Simulation summary

With DFT-HSE06, we obtain for DyPSe4 (space group P-1, triclinic) (remark: 4f levels left out) a computed VBM–CBM gap of 2.3 eV.
With DFT-HSE06, we obtain for KSbS2 (space group P21/c) a computed VBM–CBM gap of 2.6 eV. In experiments on KSbS2 (C2/c), the band gap is 1.67 eV (polycrystal, 300 K, database entry flagged as not calculated).
With r²SCANh, we obtain for triclinic Cu$_{2}$Ti$_{3}$V(PO$_{4}$)$_{6}$ (space group P1) a computed VBM–CBM gap of 0.3 eV.
With DFT-HSE06, we obtain for hexagonal CaAgAs (space group P-62m) a computed VBM–CBM gap of 0.0 eV.
Calculations on CaGa2Te4 (space group Cccm) with DFT-HSE06 yield a computed VBM–CBM gap of 1.0 eV.
With DFT-HSE06, we obtain for hexagonal Ba$_{4}$Nb$_{2}$O$_{9}$ (space group P-6) a computed VBM–CBM gap of 5.0 eV.
With DFT-HSE06, we obtain for cubic La$_{2}$Pt$_{2}$O$_{7}$ (space group Fd-3m) a computed VBM–CBM gap of 2.5 eV.
Calculations on ScInTe3 (space group R3m) with G0W0 with spin-orbit coupling yield a computed VBM–CBM gap of 1.3 eV.